formula, space group, method, remark, B_0 [GPa], expt.
NbW2PdSi5, Cm, PET-OMat-S (machine-learned potential), -, 184, -
B2TaNbO8, I-4m2, MACE-MPA-0 (machine-learned potential), -, 238, -
AuGaSSe, I212121, SevenNet-0 (machine-learned potential), doubtful: it relaxed to a cell whose proportions differ from the given one's by over 8%, 53, -
Na2SbNbO6, R-3, SevenNet-l3i5+D3(BJ) (machine-learned potential), -, 145, -
Al2SeS, R3m, PBE+D3, -, 34, -
Ti4NbN5, I4/m, PET-OMat-S (machine-learned potential), -, 277, -
hexagonal CdS, -, SevenNet-l3i5+D3(BJ) (machine-learned potential), -, 58, bulk modulus = 61.5 GPa
La2Pt3Pd3, P-4m2, PET-OMAD-S (machine-learned potential), -, 139, -
Hf4Cr2CN, P-3m1, PET-OMat-S (machine-learned potential), -, 160, -
GeSi4C5, P3m1, PBE, -, 205, -
LaB6, Pm-3m, MACE-MPA-0 (machine-learned potential), -, 202, "bulk modulus = 170 GPa (single crystal, 200 K, ultrasonic)"
Cu2O, Pn-3m, PBEsol, -, 134, "bulk modulus = 112 GPa (cuprite, simple cubic, quoted earlier experiment)"